Simulation summary

LaTcO4Br [C2/m]; DFT (r2SCAN); V/N 19.8 Å^3/atom
Ca2RhGa2 [C2/m]; DFT (r2SCAN); V/N 22.2 Å^3/atom
Ti4V2Mo5 [P-1]; DFT (r2SCAN); V/N 15.5 Å^3/atom
Sc5Rh2In4 [Pbam]; DFT (r2SCAN); V/N 20.5 Å^3/atom
YRh2Bi [P4/mmm]; DFT (r2SCAN); V/N 19.3 Å^3/atom
Hf3Zr3IrBi2 [P-62m]; DFT (r2SCAN); V/N 22.3 Å^3/atom
ZrNiRhZn [F-43m]; DFT (r2SCAN); V/N 14.7 Å^3/atom
Ba7In4 [P-6m2]; DFT (r2SCAN); V/N 45.5 Å^3/atom
CoNiPdPt [I-4m2]; DFT (r2SCAN); V/N 13.2 Å^3/atom
HfTi2Te4 [C2/m]; r2SCAN+rVV10; V/N 25.5 Å^3/atom
Na4Np3VS8 [R-3m]; DFT (r2SCAN); V/N 22.5 Å^3/atom
V2RhIr [P4/mmm]; DFT (r2SCAN); V/N 13.6 Å^3/atom
Gd3AlS6 [Cmc21]; DFT (r2SCAN); V/N 23.4 Å^3/atom
SnGeSiO6 [P312]; DFT (r2SCAN); V/N 9.6 Å^3/atom
C11H11N5O5 [P-1]; r2SCAN+rVV10; V/N 9.0 Å^3/atom
Bi2(SO4)3 (bismuth(III) sulfate) [C2/c]; DFT (r2SCAN); V/N 17.2 Å^3/atom
Bi2SnTe4 [Cmcm]; r2SCAN+rVV10; V/N 34.6 Å^3/atom
KNpSnCl6 [P-31c]; r2SCAN+U; V/N 33.8 Å^3/atom
CaRu2GeP [I4mm]; DFT (r2SCAN); V/N 16.9 Å^3/atom
Zr3Ru2In [P4/mmm]; DFT (r2SCAN); V/N 19.0 Å^3/atom
K2SrOsO5 [Immm]; DFT (r2SCAN); V/N 15.2 Å^3/atom
HgIn4Br4 [C2/m]; r2SCAN+rVV10; V/N 33.6 Å^3/atom
K2ZnGeBr6 [R3]; r2SCAN+rVV10; V/N 33.7 Å^3/atom
Fr2ZrAg2Po4 [C222]; r2SCAN+rVV10; V/N 39.1 Å^3/atom
ZnBe2F6 [C2/c]; DFT (r2SCAN); V/N 11.1 Å^3/atom
Y3Pt3Al8 [C2/m]; DFT (r2SCAN); V/N 18.2 Å^3/atom
SbAs3 [Pmm2]; DFT (r2SCAN); V/N 24.4 Å^3/atom
Sr2RhAl3 [P6_3/mmc]; DFT (r2SCAN); V/N 22.0 Å^3/atom
V3Cu2 [I4/mmm]; DFT (r2SCAN); V/N 12.8 Å^3/atom
Hf2Ni2Si3 [Cmcm]; DFT (r2SCAN); V/N 14.3 Å^3/atom
C6H8AgBrN2 [P2_1/c]; r2SCAN+rVV10; V/N 10.7 Å^3/atom [experiment: volume = 11.34 Å³/atom (293 K, diffraction)]
ErVB4 [Pbam]; DFT (r2SCAN); V/N 9.8 Å^3/atom [experiment: volume = 9.90 Å³/atom (293 K, diffraction)]